DFT results

## PtZn2Sn [P63/mmc, hexagonal]
r2SCAN results
volume per atom: 17.7 Å³ per atom

## Pb2STe [R-3m, rhombohedral]
PBEsol results
volume per atom: 29.2 Å³ per atom

## TiCoPtZn [I-4m2, tetragonal]
PBEsol results
volume per atom: 13.4 Å³ per atom

## C14H12N2S4 [P-1, triclinic], at a pressure of 2 GPa
rVV10 results
volume per atom: 10.1 Å³ per atom

## Sc2Cu9Ga [P4/mmm]
PBEsol results
volume per atom: 13.2 Å³ per atom

## Hg3Cu7 [C2/m, monoclinic], uniaxial strain ∥ [001]: -1.5%
r2SCAN results
volume per atom: 14.3 Å³ per atom

## Cu2ZnSiS4 [Pmn21]
PBEsol results
volume per atom: 17.6 Å³ per atom
experiment: volume = 18.26 Å³/atom (296 K, diffraction)

## NbOBr2 [C2, monoclinic]
MACE-MPA-0+D3(BJ) (machine-learned potential) results
volume per atom: 22.8 Å³ per atom

## MgPb2SnS4 [C2/m, monoclinic]
PET-OMat-S (machine-learned potential) results
volume per atom: 24.3 Å³ per atom

## Ni2CuSn [Fm-3m, cubic], uniaxial strain ∥ [001]: +1.5%
SevenNet-l3i5 (machine-learned potential) results
volume per atom: 13.3 Å³ per atom
experiment: unstrained Ni2CuSn (Fm-3m): volume = 13.05 Å³/atom (diffraction)

## In4GaAlN3As3 [Cm, monoclinic]
r2SCAN results
volume per atom: 19.5 Å³ per atom

## Ga5As2Sb3 [I-4m2]
PET-MAD-S 1.6 (machine-learned potential) results
volume per atom: 26.4 Å³ per atom

## GeBiS [C2/m, monoclinic]
rev-vdW-DF2 results
volume per atom: 27.0 Å³ per atom

## MgZnMo2N4 [P-3m1, trigonal]
PBEsol results
volume per atom: 9.8 Å³ per atom

## La3Au2 [R-3c, rhombohedral]
HSE06 results
volume per atom: 30.4 Å³ per atom

## BaCa2Ag3O6 [C2/m, monoclinic]
PBEsol results
volume per atom: 14.3 Å³ per atom

## IrCo5Ag2 [Amm2, orthorhombic]
MACE-MPA-0 (machine-learned potential) results
volume per atom: 13.3 Å³ per atom

## SrCu [P63/mmc]
optPBE-vdW results
volume per atom: 31.4 Å³ per atom

## LaCoNiAs2 [P4/nmm, tetragonal]
r2SCAN results
volume per atom: 16.7 Å³ per atom

## Ta3Ru4Zn [R-3m, rhombohedral]
r²SCAN+SOC results
volume per atom: 15.1 Å³ per atom

## wurtzite InN [P63mc]
GFN1-xTB (tight binding) results
volume per atom: 17.4 Å³ per atom
experiment: volume = 15.39 Å³/atom (diffraction)

## LaYCu4Si4 [Cmmm, orthorhombic]
PET-OMat-S (machine-learned potential) results
volume per atom: 16.5 Å³ per atom

## Ir2Rh4Al3Ga3 [Pmmm], +0.8% uniaxial strain along [100]
HSE06 results
volume per atom: 13.4 Å³ per atom

## LiAg2TlSe2 [P-3m1]
PBEsol results
volume per atom: 21.8 Å³ per atom